Calculated properties

With LDA, we obtain for α-quartz SiO2 (space group P3221) a computed smallest direct gap of 5.945 eV. Experiment gives SiO2 (P42/mnm) an optical gap of 8.75 eV (single crystal, 290 K, optical absorption threshold).
With HSE06@PBE, we obtain for an atomically thin sheet of WO2 (space group R3m) (2 layers) a computed smallest direct gap of 2.446 eV.
With WC, we obtain for ordered Sn0.5Ge0.5O2 (space group Cmmm) a computed smallest direct gap of 0.316 eV.
With HSE06, we obtain for the (010) BiSeI surface (space group Pnma) (6.3 Å film) a computed smallest direct gap of 1.979 eV. In experiments on BiSeI (Pnma), the smallest direct gap is 1.39 eV (film, room-temperature photoluminescence peak).
With HSE06@PBE, we obtain for the (11-20) AlBN2 surface (space group P3m1) (8.6 Å film) a computed smallest direct gap of 3.895 eV.
With PBE, we obtain for the (100) surface of SrCu2O3 (space group Cmmm) (4.0 Å film) (remark: doubtful: the gap is so narrow that the bands may be crossed or inverted) a computed smallest direct gap of 0.114 eV.
Calculations on the (100) α-CdSO4 surface (13.2 Å film) with r2SCAN+D3(BJ) yield a computed smallest direct gap of 3.695 eV.
With PBE, we obtain for Li4SrP2 (space group R-3m) a computed smallest direct gap of 1.824 eV.
Calculations on Hf3SSe5 (space group R3) with rSCAN yield a computed smallest direct gap of 1.562 eV.
Calculations on the (11-20) w-BN surface (space group P63mc) (5.1 Å film) with HSE06@PBE yield a computed smallest direct gap of 5.433 eV. Experimentally, BN (hexagonal (layered), P63/mmc) has a smallest direct gap of 6.42 eV (film, 300 K, photocurrent excitation spectroscopy).
Calculations on an atomically thin sheet of ordered Hf0.5Zr0.5S3 (space group Pm) (2 layers) with PW91 yield a computed smallest direct gap of 1.025 eV.
Calculations on the (001) LiAgF4 surface (space group P21/c) (8.1 Å film) with PBEsol yield a computed smallest direct gap of 1.152 eV.
Calculations on the (11-20) ordered PbS0.5Se0.5 surface (space group P3m1) (6.3 Å film) with HSE06 yield a computed smallest direct gap of 1.029 eV. As measured, bulk PbS0.5Se0.5 (alloy, Fm-3m) has a band gap of 0.33 eV (300 K).
With PBE, we obtain for the (11-20) surface of wurtzite CdS (space group P63mc) (8.4 Å film) a computed smallest direct gap of 1.848 eV. Experimentally, bulk CdS (P63mc) has a band gap of 2.58 eV (at 1.3 K).
With HSE06@PBE, we obtain for the (001) rock-salt YN surface (space group Fm-3m) (4.9 Å film) a computed smallest direct gap of 1.781 eV. Measurements on bulk YN (Fm-3m) find a smallest direct gap of 1.45 eV (powder, optical absorption edge).
Calculations on HgZnSeTe (space group P3m1) with r2SCAN (remark: doubtful: the gap is so narrow that the bands may be crossed or inverted) yield a computed smallest direct gap of 0.133 eV.